First-principles data

DyScS3 (space group Pnma), temperature: 300, mass of: Dy, mass: 45.0 by Boltzmann equation in r²SCAN, with Dy's mass set to 45 → κ_l,avg (300 K, BTE, r2SCAN, mass of one element modified) 2.86 W/(m K), lattice thermal conductivity along the most conductive direction at 300 K (BTE, r2SCAN, atomic mass of one element changed) 3.32 W/(m K), lattice thermal conductivity along the least conductive direction at 300 K (BTE, r2SCAN, one element's atomic mass modified) 2.60 W/(m K), κ_L,max/κ_L,min at 300 K (r²SCAN, BTE, mass of one element modified) 1.28, direction-averaged κ_L at 300 K without isotope scattering (r2SCAN phonon BTE, modified atomic mass for one element) 2.88 W/(m K), average frequency-normalised phonon broadening at 300 K from Boltzmann transport in r2SCAN with a modified mass for one element 2.12 %
Sc6GeSe5 (space group C2/m) by r²SCAN with the coupling to phonons → r2SCAN electronic specific heat coefficient γ, including any spin-orbit correction 20.10 mJ/(mol K²)
Sc3Se4 (space group C2/m) by r²SCAN+rVV10, for the best-conducting or the mean polarisation → lowest plasmon energy ħω_p (highest-conductivity or averaged polarization) 1.14 eV
rhodonite (MnSiO3) (space group P-1) by HSE06, on the structure from r²SCAN+U → high-frequency dielectric constant 2.99
ThCr2Si2 (space group I4/mmm) by DFT (r2SCAN) → volume 18 A^3/atom
RbNa2HoBr6 (space group C2) by r²SCAN, static, by perturbation theory → maximum static SHG coefficient for parallel polarizations 0.08 pm/V, powder-averaged static SHG coefficient 0.05 pm/V
CdBe3Se4 (space group R3m) by DFT (r2SCAN) → modulus of elasticity in shear 37 GPa, Young modulus 94 GPa
Fe3GaGe2 (space group P6/mmm), j: 0.97, double counting: fixed, bands: r2scan, kelvin: 600 by r²SCAN+DMFT at 600 K with J = 0.97 eV and a fixed double counting → sensitivity of the electrical resistivity to a factor-of-ten decrease in the assumed scattering rate 9 %, electronic thermal conductivity κ_e in the paramagnetic state at 600 K from DMFT 10.5 W/(m K)
Ti2Rh6B (space group Fm-3m) by DFT (r2SCAN) → D_calc 9.99 g/cm³, decomposition energy (negative if stable) -61 meV atom⁻¹, energy of cohesion 6.07 eV per atom, total DOS at the Fermi energy 0.56 per eV per atom
strontium yttrium niobate (Sr2YNbO6) (space group Fm-3m) by r²SCAN+rVV10 → volume 14 A^3/atom [expt.: Sr2YNbO6 (P21/c): volume = 14.05 Å³/atom (293 K, diffraction)]
La3ZrSb5 (space group P63/mcm) by r²SCAN+rVV10, with independent particles → film extinction coefficient at 193 nm 2.33, film refractive index at 193 nm 1.18, thickness needed to block 193 nm light to OD 3 48 nm
Li2ZnSiTe4 (space group I-42m) by G0W0 from r²SCAN (with r²SCAN's spin-orbit coupling added) → computed E_g^dir (G0W0+SOC) 2.16 eV, computed ΔE_g (direct minus fundamental, SOC-corrected G0W0) 0.06 eV
La4Ir3Ge (space group Pmm2) by DFT (r2SCAN) → D_calc 10.11 g/cm³, decomposition energy (negative if stable) 53 meV atom⁻¹, energy of cohesion 5.92 eV per atom, total DOS at the Fermi energy 0.51 per eV per atom
Sc2TiO5 (space group Pnma) by DD-r²SCANH → DD-r²SCANH direct–fundamental gap difference E_g,dir − E_g 0.00 eV
HfMn3(01-12) slab (space group P3m1) by DFT (r2SCAN) → γ_surf 2.2 J/m²
ordered W0.875Mo0.125Se2 (space group P-6m2) by a photodiode's simulation (drift-diffusion, with HSE06's gap and carriers and r²SCAN+rVV10's spectrum) (remark: for evenly absorbed light, since the calculation absorbs none) → photodiode f_3dB 49.35 GHz, saturation current density J_sat 27014.7 A/cm²